DFT results

Within TPSSh, orthorhombic barium niobium oxide BaNb2O6 (space group Pmma) (under biaxial strain of +1.6% in the (010) plane) is found to have a calculated lowest direct bandgap of 3.392 eV. As measured, unstrained BaNb2O6 (C2221) has a band gap of 3.77 eV (powder, diffuse reflectance). Within WC, K2CdSiSe4 (space group I-42m) is found to have a calculated lowest direct bandgap of 1.500 eV. Within GW (G₀W₀@r2SCAN), monoclinic indium oxide In2O3 (space group C2/m) is found to have a calculated lowest direct bandgap of 1.766 eV. When In2O3 (Ia-3) is measured, the band gap is 2.61 eV. Within HSE06+D3, monoclinic PS3F (space group Pc) is found to have a calculated lowest direct bandgap of 3.478 eV and a reciprocal of the direction-averaged inverse hole effective mass of 1.415 m_e. Within PBEsol+D3(BJ), triclinic C16H24Cl2N2O4 (space group P-1) is found to have a calculated lowest direct bandgap of 1.583 eV. Within vdW-DF-cx, PNO2F6 (space group C2/m) (at 1 GPa) is found to have a calculated lowest direct bandgap of 3.103 eV. Within DFT-HSE06, RhC6N6H3 (space group P-31m) (+1.2% biaxial strain in the (0001) plane) is found to have a calculated lowest direct bandgap of 7.102 eV, a reciprocal of the direction-averaged inverse hole effective mass of 3.263 m_e, an E_strained − E_unstrained of 0.241 meV atom⁻¹ and a ⟨σ∥⟩ (tension positive) of 0.240 GPa. Within DFT-r2SCAN, Ga7AlTe2Se6 (space group P3m1) (at 6 GPa) is found to have a calculated lowest direct bandgap of 1.417 eV.